DFT results

According to PET-MAD-S 1.6 (machine-learned potential), Mn2FeCo [Amm2] (-1% biaxial strain in the (001) plane) has a mean atomic volume of 10 Å3/atom.
According to r2SCAN meta-GGA, Ni2Se [Cmcm] (uniaxial strain ∥ [001]: +2%, transverse dimensions constant) has a density of electronic states g(E) within roughly 0.2 eV on either side of the Fermi level of 1.049 states/eV per atom.
At the RS-DDH level, LiCaLuF6 [P3] shows a theoretical direct band gap of 12.47 eV.
According to M05-2X, monoclinic digallium triselenide (+1% axial strain in the [010] direction) has a theoretical direct band gap of 4.694 eV. Experimentally, unstrained Ga2Se3 (Cc) has a band gap of 2.28 eV (optical absorption edge).
At the r²SCAN-L level, MgZn3Se3Te [Amm2] shows a directional harmonic mean hole mass ⟨1/mh*⟩⁻¹ of 0.300 m0.
According to MS1, Sn2GeSi5 [Ima2] has a directional harmonic mean hole mass ⟨1/mh*⟩⁻¹ of 0.186 m0.
According to MS-B86bl, Ir4Bi4TeS3 [R3] has an absorption edge at α = 10 μm⁻¹ of 1.246 eV, a R(589 nm) of 53.27 %, an index of refraction at 589 nm of 4.757, an Im(ñ) at 589 nm of 2.753, an index of refraction at 193 nm of 1.587 and an Im(ñ) at 193 nm of 2.451.
According to DFT-LDA, HfZrTiPtS8 [P2/m] (remark: doubtful: the gap is so narrow that the bands may be inverted) has an electron effective mass m* of 0.55 m0.
At the SevenNet-0 (machine-learned potential) level, TaRu8 [I4/mmm] shows a lowest optical-branch frequency at the BZ center (negative for an imaginary mode) of -114.0 cm⁻¹.
At the DFT (PBEsol) level, CuZrPO5 [C2/c] shows an electron effective mass m* of 1.44 m0.
At the SevenNet-0 (machine-learned potential) level, B20 manganese monogermanide shows a mean atomic volume of 14 Å3/atom.
According to r2SCAN meta-GGA, ordered Ir2Si0.5Ge0.5 [Pmn2_1] has a mean atomic volume of 14 Å3/atom.
According to HSE06+BSE, Rb2MgHgF6 [Fm-3m] has an Eb (lowest direct exciton) of 1.724 eV and a RI at 589 nm (incl. excitons) of 1.633.
At the MS1 level, C6H16Al2Cl4N2 [P-1] shows a theoretical band gap of 6.4 eV.
According to r2SCAN meta-GGA, SrHOCl [C2/m] has an E_form of -2.3 eV/atom.
At the DFT-LDA level, Hf3PdCoAgAl3 [P-6] (in the Hf3PdCoCuAl3 lattice) shows a density of electronic states g(E) within roughly 0.2 eV on either side of the Fermi level of 0.398 states/eV per atom.
At the DFT (PBEsol) level, RuAg2Cu3 [P3m1] (biaxial ε∥ = -1.2%, (0001) plane) (remark: doubtful) shows a highest spin magnetic moment among all atomic sites of 0.339 μB and a strain energy per atom of 4.689 meV/atom.
According to DFT-LDA, MoPt3 [Pmmn] (remark: doubtful: it includes the strain energy of another functional's geometry) has an E_form of -0.3 eV/atom.
At the PBEsol+DMFT level, ordered Hf0.5Zr0.5Fe2 [F-43m] (+1% axial strain in the [001] direction) shows a max. long-lived d moment (PM state) of 0.770 μB, a maximum short-time (τ = 0) d-shell moment of 1.949 μB and a m*/m_band of 1.919.
According to r2SCAN meta-GGA, ZrRhPdCu [Pmmm] has a density of electronic states g(E) within roughly 0.2 eV on either side of the Fermi level of 0.207 states/eV per atom, an average Fermi velocity of 4.019 10⁵ m/s, a VRH shear modulus G of 83.74 GPa, a Young's modulus E in the Hill approximation of 218.4 GPa, a Poisson's ratio (Voigt–Reuss–Hill average) of 0.304 and a longitudinal sound speed in the polycrystalline material of 5.453 km/s.
At the r²SCAN+D3(BJ) level, C2H6Zn [P2_1/c] (in the C2H6Hg lattice) shows an electron effective mass m* of 0.64 m0.
At the PET-OMat-S (machine-learned potential) level, Mo3Rh2Ni [P-6m2] shows a bulk modulus of 226 GPa.
According to PET-OMat-S (machine-learned potential), Rb2VBr5 [I4mm] has an E_form of -1.5 eV/atom.
According to MS-B86bl, ordered CoGa0.8Al0.2 [P4/mmm] (+1.5% axial strain in the [110] direction) (remark: doubtful: the average over energy may be far from the value at the Fermi level itself, and can even change the other way) has a density of electronic states g(E) within roughly 0.2 eV on either side of the Fermi level of 0.579 states/eV per atom.